[GFN1-xTB (tight binding)] ordered InP0.25As0.75 [No. 215]: volume per atom = 27.7 Å³ per atom
[PBE] AlNbO4 [P-421m]: electron band mass = 2.34 mₑ
[r2SCAN] ordered Ge0.875Si0.125 [No. 146] (remark: doubtful: it includes the strain energy of another functional's geometry): enthalpy of formation = 0.18 eV atom⁻¹
[TPSS] InCuSn2 [P-6m2]: DOS near E_F (about ±0.2 eV) = 0.470 states/eV per atom
[PBE] TaCuAl2 [No. 139]: volume per atom = 15.6 Å³ per atom
[SevenNet-l3i5 (machine-learned potential)] B2 CoFe [No. 221], -1% (001) biaxial strain: volume per atom = 11.4 Å³ per atom; vs expt.: unstrained CoFe (Pm-3m): volume = 11.66 Å³/atom (diffraction)
[PBE+D3(BJ)] ordered Ge1.5Si1.5N4 [No. 9], +3% (001) biaxial strain: calculated band gap E_g = 2.62 eV
[RPBE] ordered Ta0.5Nb0.5NiAl2 [No. 8], at a pressure of 10 GPa: DOS near E_F (about ±0.2 eV) = 0.774 states/eV per atom
[LDA] anti-CdI2-type Ti2O [P-3m1]: volume per atom = 11.6 Å³ per atom
[PBE] ordered SrZr0.5Hf0.5O3 [No. 38], at a pressure of 2 GPa: unit cell dimension a = 8.275 Å, cell parameter along the b axis = 5.849 Å, c lattice constant = 5.872 Å, calculated density = 6.321 g cm⁻³, average nearest-neighbor distance = 2.184 Å, shortest O nearest-neighbour distance = 2.043 Å
[PBEsol] AuPdIn [No. 194]: DOS near E_F (about ±0.2 eV) = 0.327 states/eV per atom
[WC] LaBi2Pb [No. 123]: volume per atom = 30.0 Å³ per atom